We ran DFT-PBE on In2PAs (P3m1) and found that its calculated Eg^dir is 0.146 eV.

When Al3Ga4ScN8 (Pm) (-3% [100] uniaxial strain) is calculated with DFT-PBEsol, the calculated Eg^dir is 2.587 eV.

We ran HSEsol on AlScB2N4 (P3m1) (constrained to the GaAlB2N4 lattice) and found that its calculated Eg^dir is 3.039 eV.

We ran WC on MoWTe4 (P-6m2) and found that its calculated Eg^dir is 0.931 eV.

We ran DFT (LDA) on NaPO3 (R-3c) ((0001) biaxial strain, ε∥ = +3%, ε⊥ = 0) and found that its calculated Eg^dir is 3.508 eV.

When GaAl5N6 (P31m) (-1.5% [0001] uniaxial strain) is calculated with HSE06@PBE, the calculated Eg^dir is 5.122 eV.

When Zn4SSe2Te (I-4) (+1.5% [100] uniaxial strain) is calculated with HSE06@PBE, the calculated Eg^dir is 2.026 eV.

When Ga3InN4 (Pm) (-1% [010] uniaxial strain) is calculated with DFT (LDA), the calculated Eg^dir is 0.770 eV. In the lab, In0.25Ga0.75N (alloy, wurtzite, P63mc) shows a band gap of 2.71 eV (film, spectroscopic ellipsometry).

We ran DFT-PBE on MgCaF4 (Pmn2_1) (constrained to the SrMgF4 lattice) and found that its calculated Eg^dir is 5.612 eV.

When half-Heusler NiHfSi is calculated with GW (G₀W₀@PBE), the calculated Eg^dir is 1.962 eV.

When SnZrCs4I12 (R-3m) is calculated with DFT-PBEsol, the calculated Eg^dir is 0.588 eV.

When Zn8S7Se (P3m1) is calculated with DFT (LDA), the calculated Eg^dir is 1.620 eV.